DFT results

CdP2 [Pna21], Cu substituting for P (site 1 of 2), 1 in 16
functional: HSE06 hybrid DFT
calculated widest gap near the Fermi level: 1.425 eV
calculated gap between filled and empty levels: 1.425 eV
experimental value: undoped CdP2 (P43212): band gap 2.06 eV (single crystal, 300 K)

GaIn5As5Sb [Cm, No. 8], neutral native arsenic interstitial (As_i), 36-atom cell
functional: HSE06 hybrid DFT
calculated widest gap near the Fermi level: 0.235 eV
calculated gap between filled and empty levels: 0.000 eV

Sn3PS4F3 [R3, No. 146], neutral tin-on-sulfur antisite (Sn_S) (site 2 of 2), 33-atom cell
functional: DD-PBE0
calculated widest gap near the Fermi level: 1.557 eV
calculated gap between filled and empty levels: 1.557 eV

V2SrBa2O8 [R-3m, No. 166]
functional: GGA-PBEsol
calculated widest gap near the Fermi level: 3.693 eV
calculated gap between filled and empty levels: 3.693 eV

ZrSe3 [P21/m]
functional: DSH
calculated widest gap near the Fermi level: 1.252 eV
calculated gap between filled and empty levels: 1.252 eV
experimental value: optical gap 1.1 eV (for indirect transitions, at room temperature, from a Tauc plot of absorption, on a single crystal)

CuSiO3 [Pmma, No. 51], niobium at the silicon position (Nb_Si), 12.5% Nb
functional: GAM
remark: not the ground state; doubtful
calculated widest gap near the Fermi level: 1.211 eV
experimental value: undoped CuSiO3 (dehydrated dioptase, R-3): band gap 3.52 eV (powder, 300 K, UV-VIS reflectance)

GaAl3As4 [P3m1]
functional: B3PW91
calculated widest gap near the Fermi level: 2.320 eV
calculated gap between filled and empty levels: 2.320 eV
experimental value: Ga0.25Al0.75As (alloy, F-43m): band gap 2.0 eV (300 K, indirect, Schottky barrier photoresponse)

wurtzite ZnO [P63mc], Au substituting for Zn, 1 in 18
functional: HSE06 hybrid DFT
remark: doubtful
calculated widest gap near the Fermi level: 1.214 eV
experimental value: undoped ZnO (adamantine, P63mc): band gap 3.3 eV (300 K)

MnLi2F5 [P-1, No. 2], oxygen at the fluorine position (O_F) (next to 2 Li and 2 Mn), 1 in 20
functional: PBEsol+U
calculated widest gap near the Fermi level: 1.937 eV
calculated gap between filled and empty levels: 1.937 eV

NiMg2Br6 [C2/m, No. 12], sulfur at the bromine position (S_Br) (next to 2 Mg and 1 Ni), 1 in 18
functional: HSE06 hybrid DFT
calculated widest gap near the Fermi level: 1.654 eV
calculated gap between filled and empty levels: 1.577 eV
net spin moment of the cell: 5 μB
largest spin moment on one atom: 1.611 μB

ordered Ge0.3Si0.7 [I-4m2, No. 119]
functional: GGA-PBEsol
calculated widest gap near the Fermi level: 0.296 eV
calculated gap between filled and empty levels: 0.296 eV
experimental value: Ge0.3Si0.7 (alloy, amorphous): optical gap 1.5 eV (film, hydrogenated (a-Si1-xGex:H))

Co2As2O7 [P1]
functional: HISS
remark: not the ground state
calculated widest gap near the Fermi level: 4.375 eV
calculated gap between filled and empty levels: 4.375 eV
largest spin moment on one atom: 2.699 μB